Simulation summary

compound; space group; functional; remark; result; measured
Zn4Sn3ON6; I-4m2, tetragonal; r2SCAN; -; volume per atom 13 Å3/atom; -
hexagonal diamond Si; P63/mmc; LAK; -; volume per atom 20 Å3/atom; Si (Fd-3m): volume 20.02 Å³/atom (diffraction)
CsCo4GaSe6; F222, orthorhombic; r2SCAN; -; "largest local moment 2.23 μ_B; saturation magnetic polarisation J_s 0.00 T; E(lowest non-FM order) − E(FM) -127 meV per magnetic atom"; -
TlBiPd2O6; Cccm, orthorhombic; r²SCAN+rVV10; -; net magnetic moment μ 0.0 Bohr magnetons per atom; -
Ge2SeS; Pm, monoclinic; HSE06; -; calculated E_g 0.7 eV; Ge2SeS (alloy, Pnma): band gap 1.28 eV (optical absorption)
Cr2VF6; P42/mnm, tetragonal; r²SCAN+U+rVV10; the magnetic order is undecided; net magnetic moment μ 0.3 Bohr magnetons per atom; -
lithium molybdate; C2, monoclinic; r2SCAN; -; volume per atom 14 Å3/atom; Li2MoO4 (R-3): volume 13.49 Å³/atom (150 K, diffraction)
LaRh2Sb2; P4/nmm, tetragonal; r2SCAN; -; "mass per unit volume 8.97 g/cc; cohesive energy per atom 4.93 eV per atom; electronic density of states at the Fermi level N(E_F) 0.58 per eV per atom"; -
NaCuSe; P4/nmm, tetragonal; r2SCAN; -; "mass per unit volume 4.90 g/cc; decomposition energy ΔE_d (compound minus competing phases) 41 meV per atom; cohesive energy per atom 3.22 eV per atom"; -
L21 Ni2TiIn; -; r2SCAN; -; "G-modulus 51 GPa; Young's modulus of elasticity 139 GPa"; -
CaMnSb2; Pnma, orthorhombic; r²SCAN+rVV10; -; "largest local moment 4.08 μ_B; saturation magnetic polarisation J_s 0.00 T; abs(P(E_F)) 0.0 %; E(lowest non-FM order) − E(FM) -332 meV per magnetic atom"; -
B2 MnZn; -; r2SCAN; -; volume per atom 14 Å3/atom; volume 14.47 Å³/atom (diffraction)
VCo5Pt2; Pmmn, orthorhombic; PBEsol+DMFT at 600 K with a fixed double counting; -; magnetic-ion character at the poorer band edge in DMFT, set to 0 if gapless or if a wide band determines the gap 0.0 %; -
cesium tetrafluoroborate; P63mc, hexagonal; HSE06; -; "calculated smallest direct band-gap energy E_g,dir 9.15 eV; mass per unit volume 3.01 g/cc; decomposition energy ΔE_d (compound minus competing phases) 41 meV per atom"; CsBF4 (barite type, Pnma): density 3.305 g/cm³
Sr3FeO5; P4/mmm, tetragonal; r2SCAN; -; calculated E_g 0.0 eV; -
Re4PdAl3; P4/mmm, tetragonal; PBE; -; volume per atom 14 Å3/atom; -
Mn6Ge11O28; P-1, triclinic; r²SCAN+U+rVV10; -; E_form -1.9 eV per atom; -
TaCoP; P-62m, hexagonal; r2SCAN; -; net magnetic moment μ 0.0 Bohr magnetons per atom; -
Os2HfSn; Fm-3m, cubic; r2SCAN; -; net magnetic moment μ 0.0 Bohr magnetons per atom; -
double perovskite Cs2NaScF6; -; r²SCAN0; -; E_form -3.7 eV per atom; -
ZrPdAl; P-62c, hexagonal; r2SCAN; -; volume per atom 18 Å3/atom; -
K2NiF4-type Rb2NiF4; -; r²SCAN+U; -; "mass per unit volume 4.43 g/cc; decomposition energy ΔE_d (compound minus competing phases) -13 meV per atom"; -
AgCu2CrCl6; R-3, rhombohedral; PBE; -; E_form -0.7 eV per atom; -
Na2MgMn3Cl11; Cm, monoclinic; r²SCAN+U; -; volume per atom 24 Å3/atom; -